1. A15 Nb3Au: DFT (LDA) calculated band gap 0.00 eV; vs experiment: band gap 0 eV (a metal, no gap)
2. lead aluminum niobium oxide (Pb2AlNbO6) (Pmm2): hybrid DFT (HSE06) calculated band gap 2.29 eV
3. PdAu7 intermetallic (Fm-3m): DFT (LDA) calculated band gap 0.00 eV
4. calcium zinc oxide (Ca4ZnO5) (I4/mmm), ε = +1.6% along [001], all other strain components zero: DFT (PBE) calculated band gap 2.32 eV
5. zirconium(IV) oxide (P42/nmc): DFT (PBE) calculated band gap 4.05 eV; vs experiment: band gap 5.8 eV (tetragonal)
6. Ga4TeSeS2, ultrathin sheet, in-plane strain: +1%, biaxial: DFT (PBEsol) calculated band gap 1.36 eV
7. In4HfZrSi2O14 (Cm), on the lattice of Y4HfZrSi2O14: DFT (PBEsol) calculated band gap 2.59 eV
8. gadolinium manganese indium oxide (GdMnInO4) (I4mm): DFT (PBEsol) calculated band gap 0.00 eV